DFT results

Compound, Space group, Case, Theory, Remark, Result, expt.
cubic spinel germanium nitride, -, -, PBE+D3, -, lattice parameter a 8.257 angstrom, "a = 8.213 Å (γ, spinel)"
indium(I) bromide, Cmcm, -, LAK, -, mean atomic volume 37.0 Å³ per atom, volume 32.67 Å³/atom (diffraction)
KCu3S2, C2/m, on the r2SCAN structure, B3LYP, -, calculated VBM–CBM gap 1.89 eV, "band gap 1.46 eV (powder, UV-vis absorption)"
Sc5Pb3, P63/mcm, -, optB86b-vdW, -, formation energy from the elements -0.51 eV atom⁻¹, formation enthalpy -490.4 kJ/mol (high-temperature direct synthesis calorimetry)
olivine-type beryllium aluminate, -, using the r²SCAN-relaxed structure, "r²SCAN's gap plus its shift to 300 K, by r²SCAN's harmonic phonons, and in part a learned potential's expansion of a structure that it relaxed and DFT didn't", -, calculated VBM–CBM gap 6.43 eV, band gap 9.0 eV (approximate value)
rutile SnO2, P42/mnm, on the r2SCAN structure, LC-ωPBE, -, calculated direct band gap 8.45 eV, band gap 3.54 eV
silver molybdate, Fd-3m, -, revPBE+D3, D3 may have made this false, mean atomic volume 14.5 Å³ per atom, "volume 14.45 Å³/atom (298 K, diffraction)"
AuBe5-type ZrNi5, -, -, revPBE+D3, -, spin moment of zirconium 0.01 μB; spin moment of nickel 0.24 μB, -
alpha-sodium thiophosphate, -, -, r²SCAN-L, -, lattice parameter a 6.896 angstrom; unit cell dimension c 7.068 angstrom, "a = 6.952, c = 7.076 Å (tetragonal, diffraction)"
CdSiP2, I-42d, -, r²SCAN-L, -, mean atomic volume 21.3 Å³ per atom, -
K2Cd(CN)4, Fd-3m, -, optB88-vdW, -, lattice parameter a 12.787 angstrom, a = 12.84 Å (spinel)
RbSn2Br5, I4/mcm, -, DFT (r2SCAN), -, cohesion energy 2.89 eV atom⁻¹, -